Computed values

When PdRu3 [Pm-3m] is calculated with PBE+D3(BJ), the density of states within about 0.2 eV of the Fermi energy is 1.187 states/eV per atom, the mean Fermi speed is 5.106 10⁵ m/s, the G_VRH is 173.8 GPa, the modulus of elasticity (Hill average) is 436.1 GPa, the elastic tensor component C11 is 471.6 GPa and the elastic tensor component C12 is 208.1 GPa.

We ran PET-MAD-S 1.6 (machine-learned potential) on Ag2ZnSiH8 [P3m1] and found that its lowest ω_opt(Γ) (< 0 if imaginary) is -1039 cm⁻¹.

When tetragonal PbTiO3 [P4mm] (+3% uniaxial strain along [110]) is calculated with PBE, the mean transverse strain ε_trans is -1.731 %.

When orthorhombic Fe2Pd3Co [Amm2, no. 38] is calculated with EAM (force field), the K_0 is 167 GPa.

We ran PBEsol on cubic Sr2NaO6Br [Fm-3m, no. 225] (remark: doubtful) and found that its hole effective mass (harmonic mean over directions) is 1.413 mₑ.

We ran HSE06 on 1T-HfSe2 [P-3m1] and found that its calculated smallest direct gap is 2.149 eV. Experiment gives it a smallest direct gap of 2.02 eV (1T, reflectivity).

When rhombohedral Cd2SSe [R3m, no. 160] (+1% biaxial strain in the (0001) plane) is calculated with PBEsol, the length of lattice vector a is 4.243 Å, the unit cell dimension c is 20.44 Å, the crystal density is 5.252 g/cc, the mean nearest-neighbor separation is 2.554 Å, the shortest S–neighbor distance in the first coordination shell is 2.522 Å and the first-shell S bond distance (max.) is 2.558 Å.

When WC-type MoP (-2% biaxial strain in the (10-10) plane) is calculated with PBE, the lowest ω_opt(Γ) (< 0 if imaginary) is 409.9 cm⁻¹.

We ran revPBE on calcite-type VBO3 [R-3c] (-1% biaxial strain in the (0001) plane) and found that its density of states within about 0.2 eV of the Fermi energy is 0.405 states/eV per atom, its spin polarisation in the vicinity of the Fermi level is 100 % and its maximum spin magnetic moment on a single atom is 1.868 μ_B.

We ran RPBE on orthorhombic PtRhMo2 [Pmm2, no. 25] (+0.8% biaxial strain in the (100) plane) (remark: doubtful) and found that its mean Fermi speed is 4.115 10⁵ m/s.

We ran PBEsol on orthorhombic Nb3HfN4 [Imm2, no. 44] and found that its average volume per atom is 11 A^3/atom.

We ran PBEsol on orthorhombic TiGeO4 [Cmmm, no. 65] (+0.5% biaxial strain in the (010) plane) and found that its elastic strain energy is 0.857 meV/atom and its mean biaxial stress (tension positive) is 3.216 GPa.

When tetragonal TiHfO4 [P4/nbm, no. 125] is calculated with GW (G0W0 from PBE), the calculated smallest direct gap is 4.778 eV.

When InAlN2 [P3m1] (+3% uniaxial strain along [0001], other dimensions held) is calculated with WC, the calculated band gap E_g is 0.4 eV. Experimentally, Al0.5In0.5N (alloy, wurtzite, P63mc) has an optical gap of 2.56 eV (film, sputtered on sapphire, degenerate n-type 10^20-10^21 cm-3, Burstein-Moss shifted).

When orthorhombic Sn2CuNi [Pmma, no. 51] is calculated with SevenNet-l3i5 (machine-learned potential), the K_0 is 93 GPa.

When rhombohedral Sn2LaCaO6 [R32, no. 155] is calculated with SevenNet-l3i5 (machine-learned potential), the lowest ω_opt(Γ) (< 0 if imaginary) is -119.4 cm⁻¹.

We ran PBE+D3 on tetragonal Au2CuAg [P4/mmm, no. 123] (on the lattice of AgCuZn2) and found that its density of states within about 0.2 eV of the Fermi energy is 0.264 states/eV per atom and its mean Fermi speed is 12.04 10⁵ m/s.

We ran PBEsol on rhombohedral SnPbS2 [R-3m, no. 166] and found that its E_form is -0.5 eV per atom.

We ran HSE06@PBE on rhombohedral TaAlK4Cl12 [R-3m, no. 166] (+0.8% biaxial strain in the (10-10) plane) and found that its calculated smallest direct gap is 2.872 eV.

We ran LDA on monoclinic Al2InSc3N6 [Cm, no. 8] and found that its hole effective mass (harmonic mean over directions) is 0.632 mₑ.

When tetragonal ZrHfO4 [P-4m2, no. 115] is calculated with MACE-MPA-0+D3(BJ) (machine-learned potential), the lowest ω_opt(Γ) (< 0 if imaginary) is 67.02 cm⁻¹.

We ran PBE+U on orthorhombic CrCoAgO4 [Imma, no. 74] and found that its average volume per atom is 12 A^3/atom.

When Be2C [Fm-3m] is calculated with HSE06, the calculated band gap E_g is 1.9 eV.

We ran r2SCAN on monoclinic GaLiSiO4 [C2/m, no. 12] and found that its average volume per atom is 9 A^3/atom. When GaLiSiO4 (R3) is measured, the volume is 11.64 Å³/atom (diffraction).